compound & space group & method & remark & computed band gap [eV] & measured \\
\hline
CaBe2Ge2-type NdIr$_2$Si$_2$ & - & r²SCAN & 4f levels left out & 0.00 & - \\
strontium oxyorthosilicate & P4/ncc, No. 130 & HSE06 & - & 5.55 & - \\
W$_2$TeS$_3$ & P6$_3$/mmc, No. 194 & HSE06 & - & 1.44 & - \\
Mn$_3$Pd & Pmmm, No. 47 & r²SCAN & - & 0.00 & - \\
Ca$_{15}$Sc(BO$_3$)(SeO$_3$)$_{15}$ & P1, No. 1 & r2SCANh & - & 5.29 & - \\
LaTiNbO$_6$ & Pna2$_1$, No. 33 & r2SCANh & - & 4.24 & - \\
Zn$_2$Al$_2$Se$_5$ & Cc, No. 9 & HSEsol & - & 2.93 & - \\
CsNa$_3$Li$_{12}$Ge$_4$O$_{16}$ & I4/m, No. 87 & HSE06 & - & 5.79 & - \\
Ag10AuTc(PO4)4 & I-4 & HSE06 & - & 1.42 & - \\
LaHfSbO6 & P312 & HSE06 & - & 5.20 & - \\
TlNi$_{15}$AlSi$_7$O$_{32}$ & Cm, No. 8 & B3LYP & - & 3.85 & - \\
KNbTeO6 & P41 & HSE06 & - & 3.75 & - \\
W$_2$O$_7$ & I-4, No. 82 & HSE06 & - & 3.48 & - \\
Y$_4$MgS$_7$ & C2/m, No. 12 & HSE06 & - & 1.78 & - \\
sphalerite-type cadmium(II) selenide & - & an optimally tuned hybrid with spin-orbit coupling & - & 1.81 & band gap = 1.7 eV (zincblende, 300 K) \\
GaAl$_3$O$_6$ & R-3c, No. 167 & PBE0 & - & 7.70 & GaAl3O6 (alloy, R-3c): band gap = 7.88 eV (film, XPS energy-loss onset) \\
Sr$_3$Mg$_4$ON$_4$ & P2/m, No. 10 & DD-r2SCANH with spin-orbit coupling & - & 3.53 & - \\
Sr$_2$PdSe & I4$_1$/amd, No. 141 & HSE06 & - & 1.39 & - \\
LuAl(BO$_3$)$_2$ & R-3, No. 148 & HSE06 & - & 7.78 & - \\
CsNdSe$_2$ & R-3m, No. 166 & HSE06 & 4f levels left out & 2.57 & - \\
TlGd2CuO4 & P21/m & r2SCAN+U+rVV10 & - & 1.93 & - \\
Pt$_2$GeSi & P2$_1$, No. 4 & r²SCAN & - & 0.00 & - \\
Pt3Cu4Be16Ge & I-42m & r²SCAN & - & 0.00 & - \\
CsKNaTlF$_6$ & P-1, No. 2 & HSEsol & - & 5.67 & - \\
Bi$_6$WO$_{12}$ & R-3, No. 148 & HSE06 & - & 3.34 & - \\
Mg$_3$Zn$_{12}$GeF$_{32}$ & C2, No. 5 & HSE06 & - & 4.71 & - \\
Sc$_{11}$Nb$_3$O$_{24}$ & P1, No. 1 & r²SCAN & - & 3.73 & - \\
TlMgF3 & P63/mmc & r2SCAN+rVV10 & - & 5.08 & - \\
SrCuSb & P6$_3$/mmc, No. 194 & HSE06 & - & 0.40 & - \\
Mn$_2$AlC & P6$_3$/mmc, No. 194 & r²SCAN & - & 0.00 & - \\
potassium disulfate & C2/c, No. 15 & DD-RSH-CAM & - & 10.88 & - \\
Ca3Ga3Ge2TaO14 & P321 & HSE06 & - & 5.45 & - \\